Simulation summary

formula  symmetry  theory  heat of formation [eV/atom]  measured
FeNbO2F4  P1  r2SCAN+U+rVV10  -2.84  -
CuSe2  P1  r2SCAN+rVV10  0.00  CuSe2 (Pnnm): formation enthalpy -43.1 kJ/mol (at 298 K, by calorimetry)
Cu2MoO6  Fddd  DFT (r2SCAN)  -1.10  -
Ba2CuCoN2  Pbcm  DFT (r2SCAN)  -0.49  -
In3SbS4  P21/m  r2SCAN+rVV10  -0.62  -
wurtzite CdTe  P63mc  HSEsol  -0.54  CdTe (F-43m): formation enthalpy -92.5 kJ/mol (single crystal, 298 K)
Ti4Mn6AlGe  P-3m1  DFT (r2SCAN)  -0.25  -
Ni2N  P4/mmm  DFT (r2SCAN)  0.09  -